Computed values

Calculations on Sc$_{2}$AlN$_{3}$ (Immm, #71) with DFT-PBE yield a volume of 10.6 Å³/atom. Experiment gives SnTe (Fm-3m) a volume of 31.45 Å³/atom (diffraction). Calculations on rock-salt SnTe (Fm-3m) with MS2 yield a volume of 30.9 Å³/atom. With DFT-r2SCAN, we obtain for CaMgF4 (P4/mmm) a volume of 11.7 Å³/atom. As measured, TlS (I4/mcm) has a volume of 25.76 Å³/atom (diffraction). Calculations on tetragonal thallium monosulfide (I4/mcm, #140) with vdW-DF yield a volume of 30.2 Å³/atom. With SevenNet-l3i5 (machine-learned potential), we obtain for ScTaRuFe (P4mm) a volume of 15.5 Å³/atom. Calculations on Ru$_{2}$CoAl$_{3}$ (Cmmm, #65) with DFT-r2SCAN yield a volume of 12.7 Å³/atom. As measured, LuTaO4 (P2/c) has a volume of 11.92 Å³/atom (diffraction). With SevenNet-l3i5 (machine-learned potential), we obtain for lutetium orthotantalate (P2/c, #13) a volume of 12.6 Å³/atom. Calculations on ordered SrZr$_{0.5}$Ti$_{0.5}$O$_{3}$ (I4/m, #87) with DFT-PBEsol yield a volume of 12.7 Å³/atom.